orthorhombic intermetallic Ni5Al (space group Pmmn, no. 59) / LDA / net magnetization: 0.14 μB/atom
In8N3As5 (space group I-4m2), S substituting for As (site 2 of 2), 1 in 10 / r²SCAN / electronic density of states near the Fermi level (within about 0.4 eV): 0.088 states/eV per atom
triclinic CsGeTaS5 (space group P-1, no. 2), (100) surface plane, slab thickness = 13.2 Å / r²SCAN / computed smallest valence-to-conduction band gap at the same k-point: 1.633 eV
tetragonal ordered CsCl0.75Br0.25 (space group I4/mmm, no. 139), (100) surface plane, slab thickness = 10.5 Å / MACE-MPA-0 (machine-learned potential) / surface energy γ: 0.12 J/m²
V6Pb2O (space group P-3m1) / r2SCAN-L / electronic density of states near the Fermi level (within about 0.4 eV): 0.729 states/eV per atom
cubic intermetallic RuCoGa2 (space group Fm-3m, no. 225) / HSE06 (remark: doubtful: it includes the strain energy of another functional's geometry) / E_f: -0.31 eV/atom
tetragonal intermetallic V3Ga2 (space group P4/mbm, no. 127) / HSE06 (remark: doubtful: it includes the strain energy of another functional's geometry) / E_f: -0.17 eV/atom
monoclinic strontium ruthenium iron oxide (Sr2RuFeO6) (space group C2/m, no. 12), neutral Sr monovacancy (VSr), 40-atom cell, μ_i = μ_i(pure element) / r²SCAN / formation enthalpy: 8.60 eV
tetragonal tantalum tungsten molybdenum silicide (TaW2Mo2Si10) (space group I4/mmm, no. 139), Sn on the Si site (SnSi) (next to 5 Si, 1 Ta and 4 W), 10% Sn-doped / r²SCAN / electronic density of states near the Fermi level (within about 0.4 eV): 0.189 states/eV per atom
orthorhombic ordered Sn0.5Si0.125Ge0.375 (space group Pmm2, no. 25) / PBEsol / electronic density of states near the Fermi level (within about 0.4 eV): 0.150 states/eV per atom
orthorhombic LuScS2Br2 (space group Pmm2, no. 25), freestanding sheet, layer number N = 1 / HISS / EA: 4.00 eV
trigonal intermetallic La2Pd6Sn (space group P-3m1, no. 164), (10-10) surface plane, slab thickness = 9.9 Å / rev-vdW-DF2 / computed band gap: 0.00 eV
Ag5Sn (space group R32) / rev-vdW-DF2 / E_f: 0.02 eV/atom
trigonal ZrPt2S2Se4 (space group P3m1, no. 156), As on the S site (AsS) (next to 3 Pt), 25% As-doped / HSE06+D3(BJ) / electronic density of states near the Fermi level (within about 0.4 eV): 0.160 states/eV per atom
tetragonal copper indium iron selenide (Cu2InFeSe4) (space group I-42m, no. 121), (100) surface plane, slab thickness = 8.5 Å / PET-OMat-S (machine-learned potential) / surface energy γ: 0.55 J/m²
orthorhombic cesium silver vanadium sulfide (Cs2AgVS4) (space group Fddd, no. 70), (010) surface plane, slab thickness = 17.4 Å / PBEsol / EA: 3.66 eV
tetragonal digallium pentatelluride (Ga2Te5) (space group I4/m, no. 87), W on the Te site (WTe) (4-fold site), 1 of 20 replaced / LDA / computed maximum gap around the Fermi energy: 0.317 eV / computed electronic gap between occupied and empty levels: 0.317 eV; vs lab value: Ga2Te5 (I4/m): smallest direct gap 1.36 eV (film, optical absorption corrected for scattering)
hexagonal perovskite Ba5Nb4O15, Ni on the Nb site (NiNb) (3-fold site), 1 of 4 replaced / rMS-RPBEl / net spin magnetization integrated over the cell: 1 μB / largest atomic spin magnetic moment: 0.307 μB
hexagonal intermetallic Mg3Y3Zn2Al (space group P-62m, no. 189), (10-10) surface plane, slab thickness = 19.7 Å / PBEsol / work function φ: 3.22 eV
trigonal AsTe2 (space group P-3m1, no. 164), (11-20) surface plane, slab thickness = 14.5 Å / HSE06 / computed band gap: 0.00 eV
orthorhombic PbN3Br (space group Pnma, no. 62) / HSE06 / E_f: 0.08 eV/atom
tetragonal ordered Hg0.5Zn0.5S (space group I-42d, no. 122) / PET-OMAD-S (machine-learned potential) / E_f: -0.50 eV/atom
triclinic Y6As2PS3 (space group P-1, no. 2), C on the S site (CS) (site 2 of 2), 1 of 9 replaced / PBEsol / electronic density of states near the Fermi level (within about 0.4 eV): 0.263 states/eV per atom
tetragonal Pt2Co2SiGe (space group P4mm, no. 99), Ni on the Co site (NiCo), 25% Ni-doped / PBEsol+DMFT / largest long-lived d-shell local moment in the paramagnetic state: 0.264 μB / max. d-shell μ_inst: 1.371 μB
cubic intermetallic Fe2Pd (space group Fd-3m, no. 227) / MS2 / electronic density of states near the Fermi level (within about 0.4 eV): 0.672 states/eV per atom / near-E_F spin polarization: -5.69 % / largest atomic spin magnetic moment: 2.515 μB
ZrGeO4 (space group C2/c), Ag substituting for Zr, 1 in 4 / PBEsol (remark: doubtful: it relaxed to a cell whose proportions differ from the given one's by over 8%) / net spin magnetization integrated over the cell: 1 μB / largest atomic spin magnetic moment: 0.294 μB
tetragonal Rb2TeBr4I2 (space group I4/m, no. 87) / LDA / shear modulus (VRH average): 7.96 GPa / isotropic Young's modulus in the Voigt–Reuss–Hill (VRH) scheme: 21.64 GPa / elastic stiffness constant C11: 40.29 GPa / elastic stiffness constant C12: 10.52 GPa / elastic stiffness constant C13: 22.21 GPa / elastic stiffness constant C33: 46.29 GPa
InGaZnO4 (space group R3m), Au substituting for In, 1 in 4 / HSE06 / computed maximum gap around the Fermi energy: 1.827 eV / computed electronic gap between occupied and empty levels: 1.827 eV / net spin magnetization integrated over the cell: 2 μB / largest atomic spin magnetic moment: 0.951 μB; vs lab value: undoped InGaZnO4 (R-3m): band gap 3.5 eV (single crystal)
cubic sodium calcium phosphide (NaCaP) (space group F-43m, no. 216), (110) surface plane, slab thickness = 9.5 Å / sX-LDA / IP: 4.14 eV
tetragonal intermetallic SrCa2LaIr (space group P4/mmm, no. 123), neutral Ca monovacancy (VCa) (site 2 of 2), 30 atoms per supercell / vdW-DF / electronic density of states near the Fermi level (within about 0.4 eV): 0.758 states/eV per atom
trigonal ordered HfSe1.5Te0.5 (space group P3m1, no. 156), neutral Se monovacancy (VSe) (site 4 of 6), 36 atoms per supercell / r²SCAN / electronic density of states near the Fermi level (within about 0.4 eV): 0.319 states/eV per atom
triclinic thallium bismuth chloride (TlBi2Cl7) (space group P-1, no. 2) / HSE06 / computed maximum gap around the Fermi energy: 4.343 eV / computed electronic gap between occupied and empty levels: 4.343 eV